First-principles data

Crystal	Symmetry	System	Method	Result	experiment
TaTi3Si3Ge	Pm	-	DFT-PBEsol	density 6.727 g/cm3; average nearest-neighbor distance 2.574 Å; lattice constant a 4.420 Å; lattice constant b 3.579 Å; lattice parameter c 7.513 Å; β (conventional cell) 90.07 deg	-
CaCd2P2	P-3m1, #164	-	DFT-PBE	density 4.764 g/cm3; average nearest-neighbor distance 2.712 Å; lattice constant a 4.316 Å; lattice parameter c 7.062 Å; avg. NN distance at the P site (7 neighbors) 2.823 Å	density = 4.87 g/cm³ (CaAl2Si2 type, X-ray density, X-ray diffraction), a = 4.277, c = 7.031 Å (CaAl2Si2 type, X-ray diffraction)
ordered In0.5Al0.5Sb	P-4m2, #115	-	DFT-PBEsol	density 5.024 g/cm3; average nearest-neighbor distance 2.717 Å; lattice constant a 4.483 Å; avg. NN distance at the Al site (4 neighbors) 2.687 Å	-
Ti3NbC4	P-43m	-2% uniaxial strain along [110]	DFT (LDA)	density 4.646 g/cm3; average nearest-neighbor distance 2.016 Å; min. Ti–1NN distance 2.013 Å; maximum first-shell Ti–neighbour separation r_max 2.021 Å; average transverse strain 0.714 %	-
W2TeS6O3	Cmmm	-	DFT-PBEsol	density 4.537 g/cm3; average nearest-neighbor distance 2.130 Å; lattice constant a 9.196 Å; lattice constant b 15.28 Å; lattice parameter c 3.831 Å; avg. NN distance at the Te site (2 neighbors) 1.916 Å	-
TiMo3S4Te4	P3m1	-	rVV10	density 6.020 g/cm3; average nearest-neighbor distance 2.594 Å; lattice constant a 3.404 Å; lattice parameter c 26.78 Å; avg. NN distance at the Ti site (6 neighbors) 2.778 Å	-
In5B3N8	Cmm2	-	DFT-PBEsol	density 6.661 g/cm3; average nearest-neighbor distance 1.851 Å; lattice constant a 6.187 Å; lattice constant b 6.279 Å; lattice parameter c 9.223 Å; avg. NN distance at the B site (4 neighbors) 1.703 Å	-
ordered Hf0.5Ti0.5O2	P2_1/m, #11	-	DFT-PBE	density 6.772 g/cm3; average nearest-neighbor distance 1.912 Å; lattice constant a 6.078 Å; lattice constant b 3.637 Å; lattice parameter c 6.939 Å; β (conventional cell) 111.8 deg	Hf0.5Ti0.5O2 (Pbcn): density = 7.21 g/cm³
Th2PdAu3	P-6m2	-	DFT-r2SCAN	density 14.32 g/cm3; average nearest-neighbor distance 2.892 Å; lattice constant a 4.722 Å; lattice parameter c 6.976 Å; avg. NN distance at the Pd site (3 neighbors) 2.726 Å	-
bismuth chloride	P-31m, #162	-	PBE+D3(BJ)	density 4.191 g/cm3; average nearest-neighbor distance 2.741 Å; lattice constant a 6.927 Å; lattice parameter c 6.014 Å; avg. NN distance at the Cl site (2 neighbors) 2.741 Å	BiCl3 (phase not stated): density = 4.76 g/cm³
Lu2Mg9Sc	P-3m1, #164	-	DFT-PBE	density 3.541 g/cm3; average nearest-neighbor distance 3.212 Å; lattice constant a 6.472 Å; lattice parameter c 7.932 Å; avg. NN distance at the Mg site (12 neighbors) 3.237 Å	-
O8Sr3Tc2	R-3m, #166	-	DFT-r2SCAN	density 5.014 g/cm3; average nearest-neighbor distance 1.966 Å; lattice constant a 5.735 Å; lattice parameter c 20.46 Å; avg. NN distance at the Tc site (4 neighbors) 1.817 Å	-
AsGa2N	P-4m2, #115	-	DFT-PBEsol	density 5.779 g/cm3; average nearest-neighbor distance 2.134 Å; lattice constant a 3.596 Å; lattice parameter c 5.076 Å; avg. NN distance at the N site (4 neighbors) 2.056 Å	-
MoO3-II	P21/m	-	rev-vdW-DF2	density 4.683 g/cm3; average nearest-neighbor distance 1.770 Å; lattice constant a 3.901 Å; lattice constant b 3.703 Å; lattice parameter c 7.263 Å; β (conventional cell) 103.4 deg	a = 3.954, b = 3.687, c = 7.095 Å (on the paper's own axes); MoO3 (molybdite, orthorhombic, Pnma): density = 4.692 g/cm³ (294 K)
gamma-silicon nitride	-	+1% biaxial strain in the (001) plane	DFT-PBE	density 3.896 g/cm3; average nearest-neighbor distance 1.820 Å; min. Si–1NN distance 1.795 Å; maximum first-shell Si–neighbour separation r_max 1.906 Å; εzz (z normal to the (001) plane) -0.707 %	unstrained Si3N4 (γ (cubic spinel), Fd-3m): density = 4.012 g/cm³ (polycrystal)
ordered Ta0.25Nb0.75	Pm-3n, #223	-	DFT-PBEsol	density 10.62 g/cm3; average nearest-neighbor distance 2.696 Å; lattice constant a 5.238 Å; avg. NN distance at the Nb site (14 neighbors) 3.044 Å	-